ordered Na$_{0.4}$Li$_{0.6}$F (I4/mmm) by PET-MAD-S 1.6 (machine-learned potential) (remark: without LO-TO splitting) -> highest Γ-point phonon frequency 595 1/cm
MgCdGe2O6 (R3) by PET-MAD-S 1.6 (machine-learned potential) (remark: without LO-TO splitting) -> highest Γ-point phonon frequency 706 1/cm
hcp Co (P6$_3$/mmc), +3.6% biaxial strain parallel to (0001) by PBEsol (remark: without LO-TO splitting) -> highest Γ-point phonon frequency 265 1/cm
Sn$_5$C$_3$ (P$\bar{4}$3m) by PBEsol (remark: without LO-TO splitting) -> highest Γ-point phonon frequency 475 1/cm
VErO$_4$ (I$\bar{4}$m2) by MACE-MPA-0 (machine-learned potential) (remark: without LO-TO splitting) -> highest Γ-point phonon frequency 647 1/cm; vs observed: VErO4 (I41/amd): highest zone-centre phonon = 890 cm⁻¹ (Raman)
NbBiC$_2$ (P6$_3$mc) by PET-OMAD-S+D3(BJ) (machine-learned potential) (remark: doubtful: it relaxed to a cell whose proportions differ from the given one's by over 8%; without LO-TO splitting) -> highest Γ-point phonon frequency 739 1/cm
TiHfBiKO$_6$ (F$\bar{4}$3m) by MACE-MPA-0+D3(BJ) (machine-learned potential) (remark: without LO-TO splitting) -> highest Γ-point phonon frequency 847 1/cm
MoRe$_2$O$_9$ (P4/mmm) by CHGNet 0.3.0 (machine-learned potential) (remark: without LO-TO splitting) -> highest Γ-point phonon frequency 607 1/cm
Ag$_2$LaLi (P4/mmm) by PW91 (remark: without LO-TO splitting) -> highest Γ-point phonon frequency 218 1/cm
Ni$_3$VN (Pm$\bar{3}$m) by SevenNet-l3i5 (machine-learned potential) (remark: without LO-TO splitting) -> highest Γ-point phonon frequency 376 1/cm
SnS (Pnma), (010) biaxial strain, ε$_∥$ = -2.4%, ε$_⊥$ = 0 by PBEsol (remark: without LO-TO splitting) -> highest Γ-point phonon frequency 283 1/cm
CdMgNF (P3m1), +1.5% biaxial strain parallel to (0001) by PET-OMat-S (machine-learned potential) (remark: without LO-TO splitting) -> highest Γ-point phonon frequency 540 1/cm
Ru, +0.75% biaxial strain parallel to (0001) by r²SCAN (remark: without LO-TO splitting) -> highest Γ-point phonon frequency 262 1/cm
ordered MgS$_{0.25}$Se$_{0.5}$Te$_{0.25}$ (Pm) by PET-OMat-S+D3(BJ) (machine-learned potential) (remark: without LO-TO splitting) -> highest Γ-point phonon frequency 348 1/cm
L12 NiAu3 (Pm-3m) by EAM (force field) (remark: without LO-TO splitting) -> highest Γ-point phonon frequency 156 1/cm
WSSe (Pm) by PBE+D3(BJ) (remark: without LO-TO splitting) -> highest Γ-point phonon frequency 419 1/cm; vs observed: WSSe (Janus 2H-type monolayer, P3m1): highest zone-centre phonon = 423 cm⁻¹ (monolayer, 10 K, Raman)
Mo$_2$WN$_3$ (P6$_3$/mmc) by PET-OMat-S (machine-learned potential) (remark: without LO-TO splitting) -> highest Γ-point phonon frequency 568 1/cm
Sc$_4$YN$_5$ (C2/m) by PBEsol (remark: without LO-TO splitting) -> highest Γ-point phonon frequency 613 1/cm
RbHSO$_4$ (P2$_1$/c) by MACE-MPA-0 (machine-learned potential) (remark: without LO-TO splitting) -> highest Γ-point phonon frequency 2839 1/cm
C (Fd-3m) by r²SCAN+D3(BJ) (remark: without LO-TO splitting) -> highest Γ-point phonon frequency 1331 1/cm; vs observed: highest zone-centre phonon = 1332 cm⁻¹ (diamond, single crystal, Raman)
phoenicochroite (Pb$_2$CrO$_5$), [100] axis strained uniaxially by -0.8% by r²SCAN (remark: without LO-TO splitting) -> highest Γ-point phonon frequency 908 1/cm
CoTi (Pm$\bar{3}$m), (001) biaxial strain, ε$_∥$ = -4.5%, ε$_⊥$ = 0 by MEAM (force field) (remark: not the ground state; without LO-TO splitting) -> highest Γ-point phonon frequency 322 1/cm
NiCoGeSi (Pm) by MACE-MPA-0 (machine-learned potential) (remark: without LO-TO splitting) -> highest Γ-point phonon frequency 341 1/cm
LiCaGaAs2 (P3m1), -3.6% biaxial strain in the (0001) plane by PBEsol (remark: without LO-TO splitting) -> highest Γ-point phonon frequency 425 1/cm
ordered CdSe$_{0.5}$Te$_{0.5}$ (P3m1), -1.5% biaxial strain parallel to (0001) by PBE (remark: without LO-TO splitting) -> highest Γ-point phonon frequency 166 1/cm
YGaLu$_2$O$_6$ (P$\bar{6}$m2) by MACE-MPA-0+D3(BJ) (machine-learned potential) (remark: without LO-TO splitting) -> highest Γ-point phonon frequency 691 1/cm
Zn2PCl (P-4m2), on the lattice of Ni2PCl by SevenNet-0 (machine-learned potential) (remark: doubtful: it relaxed to a cell whose proportions differ from the given one's by over 8%; without LO-TO splitting) -> highest Γ-point phonon frequency 480 1/cm
BN, sheet by rev-vdW-DF2 (remark: without LO-TO splitting) -> highest Γ-point phonon frequency 1344 1/cm
ordered Na$_{0.75}$Li$_{0.25}$I (R$\bar{3}$m) by PBE+D3(BJ) (remark: without LO-TO splitting) -> highest Γ-point phonon frequency 284 1/cm
Zr$_3$Si$_3$N$_8$ (P$\bar{6}$) by PBE (remark: without LO-TO splitting) -> highest Γ-point phonon frequency 932 1/cm
SnNiHf half-Heusler, uniaxial strain ∥ [111]: -4.5%, transverse dimensions constant by PBE (remark: without LO-TO splitting) -> highest Γ-point phonon frequency 256 1/cm
cubic CaRbF$_3$ by PET-OMat-S (machine-learned potential) (remark: without LO-TO splitting) -> highest Γ-point phonon frequency 376 1/cm